First-principles data

With MACE-MPA-0 (machine-learned potential), we obtain for Ag2Cu2TiSe4 in I-42m (on the lattice of Ag2Cu2TiS4) a softest optical mode frequency at q = 0 (negative if unstable) of 28.48 cm^-1. Calculations on RuCoNi2Si8 in P4/mmm with BLYP yield a formation energy per atom of -0.16 eV/atom. Experimentally, TaIr (Pmma) has a volume of 15.47 Å³/atom (diffraction). With MS2, we obtain for L10 TaIr an average volume per atom of 15.6 Å³ per atom. With HISS, we obtain for L21 TiCu2Al (-0.8% biaxial strain in the (001) plane) a softest optical mode frequency at q = 0 (negative if unstable) of 151.2 cm^-1. With PBEsol, we obtain for InBiS2 in R-3m a formation energy per atom of -0.38 eV/atom. Calculations on B4P2AsSb in P-4m2 with PET-OMAD-S (machine-learned potential) yield a Voigt–Reuss–Hill shear modulus of 101.9 GPa, a Young's modulus E in the Hill approximation of 245.5 GPa, an elastic tensor component C11 of 287.5 GPa, an elastic tensor component C12 of 43.45 GPa, an elastic tensor component C13 of 81.70 GPa and an elastic tensor component C33 of 255.6 GPa. With Stillinger-Weber (force field), we obtain for Cd2Hg2Se2STe in Pm a Voigt–Reuss–Hill shear modulus of 23.68 GPa, a Young's modulus E in the Hill approximation of 61.61 GPa, a largest normal-mode wavenumber at the simulation cell's Brillouin-zone center of 342.7 cm^-1, a mixing enthalpy with respect to Pm Cd2Hg2Se3Te and Pm Cd2Hg2S3Te of 6.639 meV per atom, a ν_H of 0.301 and a polycrystalline P-wave velocity of 3.477 km s⁻¹. Calculations on KZnP in P6_3/mmc with r2SCAN yield a formation energy per atom of -0.59 eV/atom. Calculations on RuPdSi2 in Pmc2_1 with PBEsol yield a near-Fermi-level density of states (DOS, window half-width ≈ 0.2 eV) of 0.177 states/eV per atom, a Voigt–Reuss–Hill shear modulus of 107.2 GPa, a Young's modulus E in the Hill approximation of 273.7 GPa, a ν_H of 0.277, a polycrystalline P-wave velocity of 6.620 km s⁻¹ and an aggregate shear-wave velocity V_S of 3.675 km s⁻¹. With rVV10, we obtain for TaPt2SSe5 in P3m1 (-1.6% biaxial strain in the (0001) plane) a calculated VBM–CBM gap of 0.00 eV. Experimentally, Bi2GeO5 (Cmc21) has a = 15.667, b = 5.493, c = 5.376 Å (diffraction, on the paper's own axes). With r2SCAN, we obtain for Bi2GeO5 in Cmc21 (+1.5% biaxial strain in the (100) plane) an a of 15.56 Å, a lattice parameter b of 5.602 Å, a lattice constant c of 5.482 Å, a D_calc of 7.931 g cm⁻³, an average nearest-neighbor distance of 1.952 Å and a d_min(Ge–first shell) of 1.731 Å. With Stillinger-Weber (force field), we obtain for Hg2ZnSeTe2 in Imm2 (at 6 GPa) a softest optical mode frequency at q = 0 (negative if unstable) of 45.81 cm^-1. With r2SCAN, we obtain for Pt3Au in P-6m2 a near-Fermi-level density of states (DOS, window half-width ≈ 0.2 eV) of 1.224 states/eV per atom, a ⟨v_F⟩ of 3.879 10⁵ m/s, a ħω_p (directional average) of 6.643 eV, a Drude plasma frequency for light polarized in the basal plane of 7.450 eV, a Drude plasma energy ħω_p along the c axis of 4.626 eV and a mean ρ_0 × λ over crystal directions of 6.205 10⁻¹⁶ Ω m². With r2SCAN, we obtain for Si4C3Ge in P-43m (at 3 GPa) (remark: without LO-TO splitting) a highest-frequency Γ mode without LO–TO splitting of 677 cm^-1. Calculations on TaV4W in F-43m with TM yield a calculated VBM–CBM gap of 0.00 eV. With r2SCAN, we obtain for NaAgMgSnS4 in I-4 (remark: without LO-TO splitting) a highest-frequency Γ mode without LO–TO splitting of 347 cm^-1. With r2SCAN, we obtain for ordered Ga0.2Al0.8N in I4/m (+1.5% uniaxial strain along [001]) a ΔE vs. the undeformed cell of 1.842 meV per atom and a uniaxial stress σ (positive in tension) of 4.723 GPa. As measured, Sr3Fe2O5 (Immm) at ambient pressure has an ordered moment of 2.76 μB (for Fe, 1.4 K, neutron powder diffraction). With vdW-DF-C09, we obtain for Sr3Fe2O5 in Immm (at 4 GPa) a near-Fermi-level density of states (DOS, window half-width ≈ 0.2 eV) of 0.519 states/eV per atom, a spin polarisation in the vicinity of the Fermi level of -63.84 % and a maximum spin magnetic moment on a single atom of 2.689 μB. Calculations on Mg2HfTiN4 in P2/m (+0.5% uniaxial strain along [001]) with PBEsol yield a ΔE vs. the undeformed cell of 0.316 meV per atom and a uniaxial stress σ (positive in tension) of 2.139 GPa. Calculations on ScAuTe2 in R3m with MACE-MPA-0 (machine-learned potential) yield a formation energy per atom of -0.78 eV/atom. Calculations on Cu2CdSiO4 in C2/m with LDA (remark: doubtful) yield a hole effective mass (harmonic mean over directions) of 1.819 m₀. Calculations on Zr5Mo2 in I4/mmm with HSE06 (remark: without LO-TO splitting) yield a highest-frequency Γ mode without LO–TO splitting of 217 cm^-1. With LDA, we obtain for chalcopyrite BeSiAs2 an average volume per atom of 18.4 Å³ per atom. In experiments on AlN (hexagonal), the band gap is 6.2 eV (300 K, direct). With GLLB-SC, we obtain for rock salt aluminum nitride a calculated VBM–CBM gap of 7.78 eV. Calculations on SrWF6 in P312 with PBEsol+U (remark: without LO-TO splitting) yield a highest-frequency Γ mode without LO–TO splitting of 621 cm^-1. With optB88-vdW, we obtain for Hf4InB2P in P-6m2 a near-Fermi-level density of states (DOS, window half-width ≈ 0.2 eV) of 0.522 states/eV per atom. With PBEsol, we obtain for RbTlIn2Cl4 in P2/m (+2.4% biaxial strain in the (010) plane) (remark: without LO-TO splitting) a highest-frequency Γ mode without LO–TO splitting of 150 cm^-1. Calculations on Ca4SnP in P4/mmm with MACE-MPA-0 (machine-learned potential) yield a largest normal-mode wavenumber at the simulation cell's Brillouin-zone center of 188.7 cm^-1. With vdW-DF3-opt1, we obtain for NaCdP in P6_3/mmc (remark: without LO-TO splitting) a highest-frequency Γ mode without LO–TO splitting of 282 cm^-1. Calculations on TaZr2W2Mo in Amm2 with HSE06 yield a calculated VBM–CBM gap of 0.00 eV. With GFN1-xTB (tight binding), we obtain for Ga2Al5As5Bi2 in R3m an average volume per atom of 25.7 Å³ per atom. With PBEsol, we obtain for Ga5P2AsSb2 in I-4m2 a Voigt–Reuss–Hill shear modulus of 39.74 GPa, a Young's modulus E in the Hill approximation of 99.29 GPa, an elastic tensor component C11 of 127.6 GPa, an elastic tensor component C12 of 23.61 GPa and an elastic tensor component C13 of 47.18 GPa.